Calculated properties

compound  space group  system  theory  mean atomic volume [A^3/atom]  expt.
ordered AlP<sub>0.5</sub>As<sub>0.5</sub>  P-4m2, #115  +2% uniaxial strain along [110]  r²SCAN+rVV10  21.7  -
TiMoN<sub>2</sub>  Pmm2, #25  +1% biaxial strain in the (100) plane  PET-OMat-S (machine-learned potential)  10.0  -
Pt<sub>3</sub>Zn<sub>3</sub>AlPb  Amm2, #38  -  GGA-PBE  16.9  -
ordered InP<sub>0.2</sub>As<sub>0.8</sub>  I-4m2, #119  +4.5% biaxial strain in the (001) plane  optB86b-vdW  29.3  -
ordered NbAs<sub>0.5</sub>P<sub>0.5</sub>  Cm, #8  -  PET-MAD-S 1.6 (machine-learned potential)  16.8  -
KLaSn<sub>2</sub>O<sub>6</sub>  I-42m, #121  -2.25% biaxial strain in the (001) plane  GGA-PBEsol  12.9  -
Hf<sub>3</sub>N<sub>2</sub>O<sub>3</sub>  Cmcm, #63  at 2 GPa  PET-OMat-S (machine-learned potential)  13.9  -
SnTiS4  P3m1  -  LDA  20.0  -
Fe4PbSi3  R3  -  LDA  12.3  -
SnMoSSe<sub>3</sub>  P3m1, #156  -  LDA  20.8  -
Zr2Ti3N5  C2/m  at 1.5 GPa  GGA-PBEsol  10.3  -
LaAgOS  P4/nmm  -  MACE-MPA-0 (machine-learned potential)  18.8  volume 18.74 Å³/atom (diffraction)
ordered Mg<sub>0.4</sub>Zn<sub>0.6</sub>O  R3m, #160  -  GGA-PBEsol  11.8  -
Ag3In4  I4/mmm  -  GGA-PBEsol  21.3  -
BaCaTi2O6  P4/mmm  -  GGA-PBE  12.4  -
La<sub>2</sub>Y<sub>2</sub>N<sub>3</sub>F<sub>3</sub>  Pm, #6  +0.8% uniaxial strain along [001]  SevenNet-0 (machine-learned potential)  17.4  -